Crystal & Symmetry & Case & Theory & Remark & Maximum zone-center phonon frequency (no LO-TO splitting) [cm^-1] & experiment \\
\hline
cubic indium monophosphide & F$\bar{4}$3m & - & r²SCAN & without LO-TO splitting & 296 & highest zone-centre phonon = 302 cm⁻¹ (zinc blende, confocal micro-Raman) \\
ordered Sc$_{0.5}$Ga$_{0.5}$N & P3m1 & -4.5% [1$\bar{1}$00] uniaxial strain, lateral dimensions fixed & PBEsol & without LO-TO splitting & 655 & - \\
SrBi$_{2}$Sc$_{2}$O$_{7}$ & R32 & - & PBEsol & without LO-TO splitting & 775 & - \\
MgAuZn$_{2}$ & I4/mmm & - & PET-MAD-S 1.6 (machine-learned potential) & without LO-TO splitting & 264 & - \\
CrAuTe4 & P2/m & - & PET-OMat-S (machine-learned potential) & not the ground state; without LO-TO splitting & 228 & - \\
CaAg$_{2}$GeS$_{4}$ & I222 & -0.75% [100] uniaxial strain & SevenNet-0 (machine-learned potential) & without LO-TO splitting & 349 & - \\
germanium ditelluride (GeTe$_{2}$) & Fdd2 & - & r²SCAN & without LO-TO splitting & 259 & - \\
In$_{2}$Ga$_{2}$PSb$_{3}$ & P3m1 & -0.8% [0001] uniaxial strain & PBEsol & without LO-TO splitting & 305 & - \\
Ag2HgGeSe3Te & Cm & at 1 GPa & PET-OMAD-S+D3(BJ) (machine-learned potential) & without LO-TO splitting & 289 & - \\
TiCu$_{2}$Pt$_{2}$ & I4/mmm & - & r²SCAN & without LO-TO splitting & 281 & - \\
InGa$_{6}$As$_{5}$Sb$_{2}$ & Imm2 & +2% equibiaxial strain in (001) & PBEsol & without LO-TO splitting & 250 & - \\
Ca$_{2}$ScAuO$_{6}$ & Fm$\bar{3}$m & - & HSE06 & without LO-TO splitting & 859 & - \\
NaAgCdSiS$_{2}$Se$_{2}$ & P1 & - & r²SCAN & without LO-TO splitting & 511 & - \\
2H-tungsten(IV) telluride & P6$_{3}$/mmc & +2% [0001] uniaxial strain & rev-vdW-DF2 & without LO-TO splitting & 239 & - \\
CoPd$_{5}$ & P$\bar{6}$2m & +2.25% equibiaxial strain in (10$\bar{1}$0) & MEAM (force field) & without LO-TO splitting & 239 & - \\
CuInSiTe$_{3}$Se & P1 & - & PET-OMAD-S (machine-learned potential) & without LO-TO splitting & 363 & - \\
HgInGaTe$_{4}$ & I$\bar{4}$ & - & PBEsol & without LO-TO splitting & 211 & - \\
GeBiTe2Se & C2 & -1% biaxial strain in the (001) plane & HSE06+D3(BJ) & without LO-TO splitting & 311 & - \\
SnPtGe & F-43m & - & AM05 & without LO-TO splitting & 164 & - \\
Fe$_{3}$PbSn$_{2}$ & P6/mmm & - & PBEsol & not the ground state; without LO-TO splitting & 257 & - \\
triclinic ordered Al0.5In0.5GaS2Se & No. 1 & +1.6% [010] uniaxial strain & HSE06 & without LO-TO splitting & 433 & - \\
Ta$_{2}$NbRu & Fm$\bar{3}$m & - & PBEsol & without LO-TO splitting & 235 & - \\
MgMn2Hg2Te5 & Imm2 & - & MACE-MPA-0 (machine-learned potential) & not the ground state; without LO-TO splitting & 240 & - \\
CuAg$_{2}$In & I4/mmm & - & r²SCAN & without LO-TO splitting & 164 & - \\
reidite (zirconium(IV) silicate) & I4$_{1}$/a & - & r²SCAN & without LO-TO splitting & 890 & highest zone-centre phonon = 887 cm⁻¹ (298 K, Raman) \\
Hf$_{5}$Si & R32 & - & HSE12s & without LO-TO splitting & 321 & - \\
HfCuPd$_{3}$Zn & R3m & same cell size and shape as HfMn$_{3}$CuZn & PBEsol & without LO-TO splitting & 545 & - \\
Ta$_{5}$Cr & P4/mmm & - & PBEsol & without LO-TO splitting & 228 & - \\
NbMn$_{4}$Pb & F$\bar{4}$3m & - & HSE12s & without LO-TO splitting & 332 & - \\
monoclinic tungstia & P2$_{1}$/c & - & PBEsol & doubtful: this method may have relaxed the cell to another structure than the given one; without LO-TO splitting & 1064 & - \\
MgZr$_{3}$ & I4/mmm & - & PBEsol & without LO-TO splitting & 270 & - \\
Cs3RbNa2As2 & P3m1 & - & SG4 & without LO-TO splitting & 151 & - \\